At the DD-r²SCANH with spin-orbit coupling level, pyrochlore yttrium zirconate shows a computed band-gap energy of 5.33 eV.
According to r2SCAN meta-GGA, the (001) surface of Zr2TiN [Immm] has a surface formation energy of 1.87 J/m^2.
According to RPBE, a (001)-oriented triclinic Pt10As3Te17 surface [P-1] (remark: on the As3Te7 side of (001), S next to As, H to Te) has a DFT-RPBE H2S dissociation barrier starting from the gas-phase molecule of 0.48 eV, an ETS for H2S dissociation in RPBE of 0.48 eV and an E_ads(dissociated H2S, adjacent fragments, RPBE) of 0.28 eV.
At the r²SCAN+U, scaled to measurement level, tetragonal Cs3ZnBr5 [I4/mcm] shows a r²SCAN+U emission energy Eem of Mn²⁺ of 2.34 eV.
At the r²SCAN+rVV10 level, orthorhombic Bi6CuZr6S19Cl5 [Pmn2_1] shows a heat of formation of -1.21 eV atom⁻¹.
At the the study of a defect (r²SCAN+rVV10, against HSE06's band edges) level, C on N's site in GeWSiN4 [R3m] shows a formation energy of the defect with the Fermi level at mid-gap, under growth conditions that favour it of 1.54 eV.
According to RPBE, a (010)-oriented orthorhombic La2Ni3 surface [Cmcm] (remark: on (010), next to La and Ni) has a DFT-RPBE N2 dissociation barrier starting from the gas-phase molecule of 0.13 eV, a RPBE energy barrier for N2 dissociation from the molecularly adsorbed state of 1.28 eV, an ETS for N2 dissociation in RPBE of 0.13 eV and an E_ads(dissociated N2, adjacent fragments, RPBE) of -2.12 eV.
At the RPBE level, a (0001)-oriented hexagonal Ta3Au4N2 surface [P6_3/mmc] (slab: large) shows a H adsorption energy (RPBE) of 0.42 eV, an OH adsorption energy (RPBE) of 1.23 eV and a H adsorption energy minus OH adsorption energy (RPBE) of -0.82 eV.
At the HSE06+D3 level, hexagonal gallium telluride [P6_3/mmc] shows a computed band-gap energy of 0.73 eV. In the lab, GaTe (P63/mmc) shows a smallest direct gap of 1.45 eV (film, optical transmission).
According to r2SCAN meta-GGA, monoclinic AgAl4O7 [C2/m] has an E_hull (compound itself excluded from the hull) of 70 meV per atom.
At the r2SCAN meta-GGA level, triclinic Sc2Ga5IrO12 [P-1] shows a heat of formation of -2.33 eV atom⁻¹.
At the r2SCAN meta-GGA level, a (10-10)-oriented Ti2GaN MAX phase surface shows a surface formation energy of 1.76 J/m^2.